Simulation summary

Al6As3SbP2 (Cm), neutral Sb_P center, 36 atoms/cell / HSE / calculated widest gap near the Fermi level: 1.808 eV / calculated gap between filled and empty levels: 1.808 eV
ordered AlAs0.875Sb0.125 (C2) / HSE / calculated widest gap near the Fermi level: 1.919 eV / calculated gap between filled and empty levels: 1.919 eV
GaInO3 (R32) / GGA-PBEsol / calculated widest gap near the Fermi level: 1.593 eV / calculated gap between filled and empty levels: 1.593 eV [observed: GaInO3 (β-Ga2O3 type, C2/m): band gap 3.3 eV (approximate)]
Al7P2As5 (R3m), Ge substituting for Al (site 5 of 7), 4.76% Ge / GGA-PBE / calculated widest gap near the Fermi level: 0.885 eV / calculated gap between filled and empty levels: 0.000 eV
NiSi3P4 (Fmm2), under +0.75% of biaxial strain in the (110) plane / LAK / calculated widest gap near the Fermi level: 0.579 eV / calculated gap between filled and empty levels: 0.579 eV
α-PbO2-type GeO2 (Pbcn), Ag substituting for Ge, 25% Ag / r²SCAN (remark: doubtful) / calculated widest gap near the Fermi level: 1.566 eV [observed: undoped GeO2 (amorphous): optical gap 5.6 eV (absorption edge, fused glass)]
ordered W0.5Mo0.5O3 (P4mm), neutral V_O center (next to 1 W), 32 atoms/cell / GGA-PBEsol / calculated widest gap near the Fermi level: 0.348 eV / calculated gap between filled and empty levels: 0.000 eV
fluorite-type barium fluoride / HSE06@PBE / calculated widest gap near the Fermi level: 8.844 eV / calculated gap between filled and empty levels: 8.844 eV [observed: band gap 11.0 eV (cubic fluorite)]
ordered CdS0.5Se0.5 (P3m1) / HSE06@PBE / calculated widest gap near the Fermi level: 1.546 eV / calculated gap between filled and empty levels: 1.546 eV
ordered InSe0.5S0.5, sheet / PBE0@PBE / calculated widest gap near the Fermi level: 3.294 eV / calculated gap between filled and empty levels: 3.294 eV
ordered W0.5Mo0.5Se2 (P-6m2), neutral Mo_W center, 24 atoms/cell / PBE0 / calculated widest gap near the Fermi level: 2.000 eV / calculated gap between filled and empty levels: 2.000 eV [observed: W0.5Mo0.5Se2 (monolayer, P63/mmc): optical gap 1.57 eV (monolayer, 300 K, photoluminescence)]
Al5GaN6 (P31m) / DFT-LDA / calculated widest gap near the Fermi level: 3.948 eV / calculated gap between filled and empty levels: 3.948 eV
HfTiGe2O8 (I-4m2) / GGA-PBE / calculated widest gap near the Fermi level: 2.811 eV / calculated gap between filled and empty levels: 2.811 eV
K3BaSe2Cl (P4/mmm), neutral K_i center, 28 atoms/cell / HSE / calculated widest gap near the Fermi level: 1.093 eV / largest spin moment on one atom: 0.007 μB
InGa5N6 (P3m1), C substituting for N (site 2 of 6), 5.56% C / r²SCAN / calculated widest gap near the Fermi level: 1.465 eV / calculated gap between filled and empty levels: 0.000 eV
SnSi5Ge6 (Pm), neutral Si_Ge center (site 6 of 6), 24 atoms/cell / HSE06@PBE / calculated widest gap near the Fermi level: 0.849 eV / calculated gap between filled and empty levels: 0.849 eV
beta-Ga2Se3 (Cc) / HSE / calculated widest gap near the Fermi level: 2.042 eV / calculated gap between filled and empty levels: 2.042 eV [observed: band gap 1.98 eV (β, 300 K, indirect, optical absorption)]
Ga3Al3P2As4 (P3m1) / r²SCAN0 / calculated widest gap near the Fermi level: 2.754 eV / calculated gap between filled and empty levels: 2.754 eV
MoSeS (P-3m1), W substituting for Mo (next to 6 S), 1 in 12 / PBE0@PBE / calculated widest gap near the Fermi level: 1.799 eV / calculated gap between filled and empty levels: 1.799 eV [observed: MoSeS (P3m1): band gap 1.96 eV (film, 1 layer, 13 K, scanning tunnelling spectroscopy)]
ordered Ge0.75Si0.25O2 (C2/m) / HSE06@PBE / calculated widest gap near the Fermi level: 4.291 eV / calculated gap between filled and empty levels: 4.291 eV
sodium molybdate (Na2MoO4) (I41/amd) / HSE06@PBE / calculated widest gap near the Fermi level: 6.300 eV / calculated gap between filled and empty levels: 6.300 eV [observed: Na2MoO4 (Fd-3m): optical gap 4.57 eV (absorption edge from [F(R)hv]^2 plot, UV-Vis diffuse reflectance)]
LuYAl2O6 (Imm2), Zr_Lu center, substituted fraction x = 1/4 / HSE06@PBE / calculated widest gap near the Fermi level: 4.824 eV / calculated gap between filled and empty levels: 1.441 eV / net spin moment of the cell: 1 μB / largest spin moment on one atom: 0.556 μB
MnPS3, neutral P-on-Mn antisite in a sheet, 30-atom cell / HSE03 (remark: not the ground state; doubtful: the step to a band edge, which was taken from another method's bands, may not hold here) / calculated widest gap near the Fermi level: 1.436 eV / calculated gap between filled and empty levels: 0.000 eV
indium(I) tetrafluoroborate (InBF4) (Pnma), neutral V_F center (site 1 of 3), 24 atoms/cell / r²SCAN / calculated widest gap near the Fermi level: 1.976 eV / calculated gap between filled and empty levels: 1.372 eV
BaSrF2ClI (Pm), Te_Cl center (9-fold site), dopant: Te, 25% / HSE06+D3(BJ)-ATM / calculated widest gap near the Fermi level: 2.884 eV / calculated gap between filled and empty levels: 1.418 eV / net spin moment of the cell: 1 μB / largest spin moment on one atom: 0.569 μB
Mg2Zn3O5 (Imm2), Ag substituting for Mg, 1 in 6 / HSE / calculated widest gap near the Fermi level: 1.465 eV / calculated gap between filled and empty levels: 1.220 eV / net spin moment of the cell: 1 μB / largest spin moment on one atom: 0.376 μB [observed: Zn0.6Mg0.4O (alloy, wurtzite, P63mc): optical gap 4.35 eV (film, 298 K, approximate, excitonic absorption edge, barrier layers, optical transmittance)]
Cd8SSeTe6 (Pmm2), neutral V_Te center (site 3 of 3), 32 atoms/cell / r²SCAN / calculated widest gap near the Fermi level: 1.280 eV / calculated gap between filled and empty levels: 1.280 eV
CaZnF4 (C2/c) / r²SCAN / calculated widest gap near the Fermi level: 6.016 eV / calculated gap between filled and empty levels: 6.016 eV
6H-silicon carbide (P63mc) / DFT-LDA / calculated widest gap near the Fermi level: 1.975 eV / calculated gap between filled and empty levels: 1.975 eV [observed: band gap 2.86 eV (α (mainly 6H), 298 K)]
ZnO (F-43m), Cl substituting for O, 25% Cl / GGA-PBEsol / calculated widest gap near the Fermi level: 0.347 eV / calculated gap between filled and empty levels: 0.000 eV [observed: undoped ZnO (zinc blende, F-43m): band gap 3.27 eV]
GaAl2N3 (P3m1), Hg_Al center (site 3 of 4), substituted fraction x = 1/16 / HSE / calculated widest gap near the Fermi level: 2.684 eV / calculated gap between filled and empty levels: 0.000 eV / net spin moment of the cell: 1 μB / largest spin moment on one atom: 0.230 μB [observed: GaAl2N3 (alloy, P63mc): band gap 4.87 eV (film, optical transmittance and reflectance)]
W2Mo2S7Se (Pm), neutral S_Mo center (next to 6 S), 24 atoms/cell / HSE03 / calculated widest gap near the Fermi level: 0.483 eV / calculated gap between filled and empty levels: 0.264 eV